1. RuIr7 (space group Fm-3m): OFR2 N(E) within ~0.4 eV of EF 0.960 states/eV per atom
2. strontium tungstate, thin film exposing the (010) face, roughly 12 angstroms thick, using the ordered phase's crystallographic axes, outermost oxygen atoms replaced by sulfur: LDA EA 4.7 eV
3. D022 vanadium trialuminide (space group I4/mmm, No. 139), Au incorporated on the vanadium sublattice, 20% Au substitution: HSE12s+SOC N(E) within ~0.4 eV of EF 0.265 states/eV per atom
4. GaAl4BP6 (space group P1, No. 1), neutral vacant P site (site 4 of 6), 24-atom host supercell: HSE theoretical width of the largest electronic gap close to EF 0.718 eV, theoretical electronic gap between occupied and empty levels 0.000 eV
5. Ga2SeTe2 (space group Cm, No. 8), Pb incorporated on the Ga sublattice (next to 1 Se and 3 Te), 1 out of 12: HSE theoretical width of the largest electronic gap close to EF 0.577 eV, theoretical electronic gap between occupied and empty levels 0.000 eV; vs experimental value: undoped Ga2SeTe2 (defect zincblende, vacancies without long-range order, F-43m): band gap = 1.27 eV (optical transmission and reflectance)
6. Ta3Ru4Al (space group P4/mmm, No. 123): r²SCAN+SOC N(E) within ~0.4 eV of EF 0.522 states/eV per atom
7. CaNbO3 (space group Pnma), (001) surface, 5.5 Å film: r²SCAN+D3(BJ) N(E) within ~0.2 eV of EF 0.378 states/eV per atom
8. AuCu8, (101) film, about 10 Å thick ({311} on the underlying cubic axes), with Ag for the outermost Cu: GGA-PBEsol average nearest-neighbor distance 2.511 Å, distance between the outermost atomic planes 10.64 Å, nearest-neighbor distance between a substituted site and the rest of the film 2.516 Å
9. AsNO (space group Cc, No. 9): vdW-DF2 electron effective mass m* 0.53 m₀
10. Y2SbTe (1 1 0) (space group P4/mmm, No. 123), 12.2 Å slab: HISS+SOC (remark: doubtful) N(E) within ~0.2 eV of EF 0.274 states/eV per atom
11. SrMg5Te2Se4 (space group C2, No. 5): evGW0@r²SCAN theoretical energy gap 2.7 eV
12. BaMnWO6 (11-20) (space group P312, No. 149), 7.6 Å slab: HSE maximum spin magnetic moment on a single atom 2.724 μB
13. InGa3Te3S (space group P3m1, No. 156), neutral vacant Te site (site 2 of 3), 32-atom host supercell: rVV10 average nearest-neighbor outward relaxation at the defect site 0.104 Å, largest host-atom relaxation distance 0.642 Å
14. ZrTiZnGa (1 0 0) (space group I-4m2, No. 119), 8.3 Å slab: vdW-DF2 N(E) within ~0.2 eV of EF 1.090 states/eV per atom
15. CsCaMnCl6 (space group C2, No. 5), neutral Cs interstitial, 27-atom host supercell: HISS theoretical width of the largest electronic gap close to EF 2.535 eV, theoretical electronic gap between occupied and empty levels 1.744 eV, net spin magnetization integrated over the cell 13 μB, maximum spin magnetic moment on a single atom 4.650 μB
16. V5W4Cr (1 1 0) (space group P4/mmm, No. 123), 8.5 Å slab: HSE12s (remark: doubtful: it includes the strain energy of another functional's geometry) specific surface energy 3.3 J m-2
17. CrPt2Al (space group P4/mmm, No. 123), neutral Al antisite on the Cr site, 32 atoms per supercell, pure elements as reference: r²SCAN E_form -1.4 eV
18. Cu2NiAsS4 (space group I-42m, No. 121), Ag incorporated on the Cu sublattice, 1 out of 8: optB88-vdW N(E) within ~0.4 eV of EF 0.567 states/eV per atom
19. MgLaGa2Al (1 0 0) (space group I-4m2, No. 119), 6.5 Å slab: r²SCAN work function Φ 4.1 eV
20. Ba2Sr7, thin film exposing the (10-11) face, parent-cubic {811} orientation, thickness of about 10 Å, with replacement of the outermost strontium by europium: GGA-PBEsol total magnetic moment per atom 0.8 μ_B/atom
21. MgNi9Ge2 (space group P4/mmm, No. 123), neutral vacant Ni site (site 1 of 4), 48-atom host supercell: GGA-PBEsol (remark: doubtful: two programs disagree under PBEsol) net spin magnetization integrated over the cell 4.451 μB
22. Sc4NiCu3 (space group P4/mmm), neutral Ni vacancy, 32-atom cell: r²SCAN average nearest-neighbor outward relaxation at the defect site -0.020 Å, largest host-atom relaxation distance 0.165 Å
23. tin arsenide (1 0 0) (space group I4mm, No. 107), 7.9 Å slab: r²SCAN work function Φ 4.7 eV
24. Li2InGaSe4 (space group I-4, No. 82), neutral vacant In site, 40-atom host supercell: AM05 net spin magnetization integrated over the cell 1 μB, maximum spin magnetic moment on a single atom 0.106 μB